Q: What does rev-vdW-DF2 give for ScBN2 (No. 156) (remark: doubtful)?
A: The electron effective mass is 0.93 electron masses.

Q: What does PET-MAD-S 1.6 (machine-learned potential) give for an ultrathin sheet of CrWO6 (+2% biaxial strain in its plane)?
A: The energy relative to the unstrained cell is 5.660 meV/atom and the mean in-plane stress, positive in tension is 2.530 N/m.

Task: estimate the HSE06@PBE result for an ultrathin sheet of SnZrS4 (+0.5% biaxial strain in its plane).
Answer: electron affinity 6.09 eV

Task: estimate the DFT-PBE result for a sheet of WSeTe (-1.2% biaxial strain in its plane).
Answer: calculated smallest direct gap 1.320 eV

Q: What does PBE+U give for Co2Li14O9 (No. 147)?
A: The formation energy is -1.97 eV per atom.

Q: What does TPSS give for ordered Li3Cd0.5Zn0.5 (No. 166)?
A: The density of states within about 0.2 eV of the Fermi level is 0.455 states/eV per atom.

Task: estimate the rigid-ion Morse (force field) result for ordered Ge0.5Si0.5O2 (No. 14) (-1.5% uniaxial strain along [001]).
Answer: energy relative to the unstrained cell 2.489 meV/atom and uniaxial stress, positive in tension -5.951 GPa

Task: estimate the DFT-PBE result for GaInO3 (No. 148) (+1% biaxial strain in the (0001) plane).
Answer: strain normal to the (0001) plane -0.805 %

When W0.5Mo0.5S2 (alloy, P63/mmc) is measured, the band gap is 1.4 eV (photoluminescence at ambient conditions).
Q: What does HSE06@PBE give for ordered W0.5Mo0.5S2 (No. 187)?
A: The calculated band gap is 1.28 eV.

Q: What does DFT (LDA) give for Ta5C6 (No. 193) (remark: doubtful: it includes the strain energy of another functional's geometry)?
A: The formation energy is -0.23 eV per atom.

Task: estimate the PET-OMat-S+D3(BJ) (machine-learned potential) result for Na2HCl (No. 166) (+1% biaxial strain in the (10-10) plane).
Answer: lowest optical phonon at the zone centre (negative if imaginary) 130.1 cm⁻¹

Task: estimate the RPBE result for TiPbO3 (No. 221) (on the lattice of PbZrO3) (remark: doubtful).
Answer: hole mass (harmonic mean over directions) 1.906 m_e